Computed values

tetragonal Nb$_2$Se (niobium selenide) (P4/nmm, no. 129); r2SCAN+rVV10; elongation of the Wulff shape 1; equilibrium crystal shape (ECS) flatness 5.37; Wulff area fraction of the main facet family 70 %; mean surface energy of the equilibrium morphology 0.636 J m-2; formation energy at a particle size of 5 nm -0.481 eV per atom; sphericity (Wulff construction) 0.61
K2Zn2Se3 (C2/c); r2SCAN+rVV10; formation energy per atom -1.1 eV per atom
monoclinic CdCu$_2$GeSe$_2$S$_2$ (C2, no. 5); r²SCAN; density 5.20 g/cm3; decomposition energy (negative if stable) 12 meV per atom; cohesive energy E$_c$ 3.42 eV per atom
monoclinic Cu$_8$Au$_2$Si (copper gold silicide) (C2/m, no. 12), (51$\bar{1}$) slab; r²SCAN; surface energy per unit area 1.3 J m-2
orthorhombic intermetallic Pr$_2$Pt$_3$ (Cmce, no. 64); r²SCAN; average volume per atom 22 A^3/atom
Ge3AsTe6 (P21/m); r2SCAN+rVV10; average volume per atom 29 A^3/atom
monoclinic Al$_2$Cu$_2$Te$_3$Se (C2, no. 5); r2SCAN+rVV10; average volume per atom 26 A^3/atom
monoclinic Ba$_{24}$FeSn$_7$O$_{40}$ (barium iron tin oxide) (C2, no. 5); r²SCAN; B$_0$ 46 GPa
tetragonal intermetallic CaPtAl$_3$ (I4mm, no. 107), neutral Al vacancy; r²SCAN; total magnetic moment change ΔM upon vacancy formation 0.00 μB
Cd2SnGeN4 (Pmn21); HSE06; formation energy per atom 0.2 eV per atom
ZnNiO2 (R-3m), neutral Ni vacancy; r2SCAN+U; total magnetic moment change ΔM upon vacancy formation 1.11 μB
cubic intermetallic GdIn$_3$ (Pm$\bar{3}$m, no. 221); r²SCAN; shear modulus μ 31 GPa; E-modulus 78 GPa
Ti2TaSi2 (P4/mbm), (221) surface; r²SCAN; surface energy per unit area 2.4 J m-2
L21 VFe$_2$Si (110); RPBE; adsorption energy of atomic hydrogen at the GGA-RPBE level -0.68 eV; RPBE E$_{ad}$(CH$_3$) 0.33 eV; H adsorption energy minus CH$_3$ adsorption energy (RPBE) -1.01 eV
Sc5Rh4Ag (P4/mmm); r²SCAN; formation energy per atom -0.9 eV per atom
rhombohedral Sc$_2$SiTe (R$\bar{3}$m, no. 166); r²SCAN; surface energy of the most stable facet and termination 0.67 J m-2; work function Φ for the most stable facet and termination 4.26 eV
monoclinic In$_2$Ag$_2$Te$_3$Se (C2, no. 5); r2SCAN+rVV10; average volume per atom 32 A^3/atom
cubic PtBiSb (platinum bismuth antimonide) (P2$_1$3, no. 198); PBEsol; average volume per atom 24 A^3/atom
rhombohedral Bi$_3$SbTe$_6$ (R$\bar{3}$m, no. 166), interstitial Cu atom; the study of a defect (r2SCAN+rVV10, against HSE06's band edges); defect formation energy (DFE) with E$_F$ at the center of the band gap, under defect-favoring growth conditions 0.53 eV; ΔE$_f$ of the interstitial (E$_F$ at mid-gap, μ of the pure element) 0.53 eV
orthorhombic La$_2$Zn$_2$O$_5$ (lanthanum zinc oxide) (Pnma, no. 62), (100) slab; the study of adsorption in HSE06+D4 (starting from r2SCAN's structures); CO adsorption energy (HSE06+D4) -1.19 eV
tetragonal intermetallic Fe$_5$Co$_4$ (I4/mmm, no. 139), dilute V solute; r²SCAN; solution energy of V -0.05 eV; solution energy of V referenced to its chemical potential at saturation 0.11 eV; volume change per V solute atom 2.5 Å3
cubic N$_8$Te$_6$ (Fm$\bar{3}$m, no. 225), treated as non-magnetic; r2SCAN+rVV10; density 5.06 g/cm3; cohesive energy E$_c$ 2.77 eV per atom
chalcopyrite zinc silicon diphosphide; DD-RSH-CAM with spin-orbit coupling; calculated energy gap 2.0 eV [experimental value: band gap 2.07 eV (chalcopyrite, 298 K, pseudodirect, possibly indirect)]
Ti2CuSi2 (C2/m); r²SCAN; r²SCAN ΔE$_{ads}$(F) -1.278 eV
AgAlO2 (Pna21), (110) surface; DD-RSH-CAM, as a correction to r2SCAN (remark: from the mean of two faces 0.8 eV apart); EA (DD-RSH-CAM) 4.13 eV; DD-RSH-CAM ionization potential of the most stable surface 8.03 eV
rhombohedral Ca$_7$Zr$_8$SnB$_{16}$O$_{48}$ (R$\bar{3}$, no. 148); PBE0; density 3.74 g/cm3; decomposition energy (negative if stable) 23 meV per atom
Ba3IrO5 (Immm); r²SCAN; formation energy per atom -2.3 eV per atom
orthorhombic intermetallic TaSn (Immm, no. 71); r²SCAN; average volume per atom 20 A^3/atom
CaCdO2 (Pnma); r²SCAN; calculated energy gap 1.2 eV [experimental value: Cd0.5Ca0.5O (alloy, Fm-3m): optical gap 2.83 eV]
cubic Ca$_6$ZrS$_8$ (calcium zirconium sulfide) (Fm$\bar{3}$m, no. 225), compare: mixture; LDA against the same mixture relaxed again; formation energy with respect to competing phases (LDA) -4 meV per atom
orthorhombic MgCd$_2$Se$_3$ (magnesium cadmium selenide) (Imm2, no. 44); r2SCAN+rVV10; density 4.88 g/cm3; decomposition energy (negative if stable) 8 meV per atom; cohesive energy E$_c$ 3.06 eV per atom
monoclinic intermetallic MgAg$_6$Al$_3$ (113) (P2$_1$/m, no. 11); r²SCAN; workfunction 4.5 eV